DFT (r2SCAN) predicts that TaSiC₂ (P6₃mc, hexagonal) has an electronic density of states near the Fermi level (within about 0.2 eV) of 0.332 states/eV per atom.
DFT-PBEsol predicts that In3GaO6 (R3) (-2.4% biaxial strain in the (0001) plane, other dimensions held) (remark: doubtful) has a hole effective mass (harmonic mean over directions) of 1.828 m₀.
Vashishta (force field) predicts that 6H-SiC (P63mc) (-0.8% biaxial strain in the (0001) plane) has an atomic volume of 10.2 A^3/atom. Experimentally, unstrained SiC (6-layer polytype, P63mc) has a volume of 10.36 Å³/atom (diffraction).
PET-OMat-S (machine-learned potential) gives TiAl3-type VPt₃ (uniaxial strain ε = -2% along [110]) a strain energy Es of 6.016 meV atom⁻¹ and a uniaxial stress σ (positive in tension) of -6.748 GPa.
DFT-PBE predicts that hexagonal zinc sulphide (B4-type starting model) has a total energy with respect to the P63mc structure (form 1) of 1.54 meV atom⁻¹.
DFT-PBE gives ordered Sn₀.₁₂₅Si₀.₈₇₅ (P-43m, cubic) (biaxial ε∥ = +0.5%, (001) plane) an atomic volume of 22.2 A^3/atom.
HSEsol predicts that an atomically thin sheet of ordered SnTe₀.₇₅Se₀.₂₅ has a calculated band gap of 1.14 eV.
GFN1-xTB (tight binding) predicts that NbWS₄ (Cm, monoclinic) (sheared by +3.6% between the [001] and [010] axes) has an electronic density of states near the Fermi level (within about 0.2 eV) of 0.718 states/eV per atom, a strain energy Es of 3.465 meV atom⁻¹ and a σ_shear of 1.893 GPa.